First-principles data

With vdW-DF-C09, we obtain for Ag3AuGeSb3 (P4/mmm) (remark: doubtful: it includes the strain energy of another functional's geometry) an E_form of 0.29 eV atom⁻¹.

Calculations on ordered Cd0.25Zn0.25Hg0.5S0.25Te0.75 (Amm2, #38) with DFT (LDA) yield an E_form of -0.26 eV atom⁻¹.

Calculations on NaIO3 (sodium iodate) (Pnma, #62) with DFT-HSE06 yield an E_form of -0.84 eV atom⁻¹. Measurements on it find a formation enthalpy of -481.8 kJ/mol (298.15 K, National Bureau of Standards evaluation of thermochemical measurements).

Calculations on Sn2LaBi3Pb2O12 (R3, #146) with WC (remark: doubtful: it includes the strain energy of another functional's geometry) yield an E_form of -1.58 eV atom⁻¹.